Computed values

CHGNet 0.3.0 (machine-learned potential) gives a two-dimensional crystal of Re1 Te2 a softest optical mode frequency at q = 0 (negative if unstable) of 90.91 cm-1. DFT-PBE predicts that Mg1 N4 Si2 Zn1 in P21, #4 ([001] axis strained uniaxially by -1.5%) (remark: doubtful) has a hole conductivity effective mass (directional harmonic mean) of 1.341 mₑ. DFT-r2SCAN predicts that Ge2 Pb1 Sn1 in Pmm2, #25 (remark: doubtful: it includes the strain energy of another functional's geometry) has a formation energy from the elements of 0.37 eV atom⁻¹. GFN1-xTB (tight binding) gives SnGeSi4N8 in Pm an isotropic aggregate VP of 7.383 km s⁻¹, a shear sound speed (polycrystalline) of 4.016 km s⁻¹ and a ΘD (elastic) of 584.9 K. DFT-PBE predicts that Co4 Ge1 P1 in P-6m2, #187 has an average volume per atom of 11.0 A^3/atom. PET-OMAD-S (machine-learned potential) predicts that rock salt RbBr has a formation energy from the elements of -1.84 eV atom⁻¹. Measurements on RbBr (Fm-3m) find a formation enthalpy of -389.2 kJ/mol (298 K). DFT-PBEsol gives Co7 Ge6 Ti4 in Im-3m, #229 an average volume per atom of 12.7 A^3/atom. PET-OMat-S (machine-learned potential) gives Li2 O6 Sb1 V1 in P4/m, #83 a c44 of 76.58 GPa. DFT-PBEsol predicts that Al1 C2 Zr1 in P4/mmm, #123 has a density of states within about 0.2 eV of the Fermi energy of 0.608 states/eV per atom and a mean Fermi velocity ⟨vF⟩ of 4.449 10⁵ m/s. SevenNet-l3i5+D3(BJ) (machine-learned potential) predicts that O4 Si1 Ti1 in P2, #3 has a formation energy from the elements of -2.87 eV atom⁻¹. DFT-PBEsol predicts that Ag1 Al3 in C2/m, #12 (-0.8% equibiaxial strain in (001)) has a longest center-to-vertex distance in the Al coordination polyhedron of 2.898 angstrom and an out-of-plane strain ε⊥ for the (001) orientation of 0.925 %. HSE06@PBE gives a two-dimensional crystal of Mo1 Se2 a calculated lowest direct band-gap energy E_dir of 1.922 eV. DFT-PBEsol gives Cd1 Hg2 Se2 Te1 in Imm2, #44 (constrained to the CdPb2Se2Te lattice) a calculated Eg of 0.00 eV. DFT-PBE predicts that HfZrTi2N2 in P21 (-1.2% biaxial strain in the (010) plane) has an average volume per atom of 14.0 A^3/atom. EAM (force field) predicts that Al3 Ni1 in R-3m, #166 (remark: doubtful: it relaxed to a cell whose proportions differ from the given one's by over 8%) has an average volume per atom of 15.3 A^3/atom. CHGNet 0.3.0 (machine-learned potential) predicts that Br1 K1 O3 in R3m, #160 (-3% equibiaxial strain in (0001)) has an average volume per atom of 18.1 A^3/atom. Experiment gives unstrained Br1 K1 O3 (R3m) a volume of 16.95 Å³/atom (diffraction).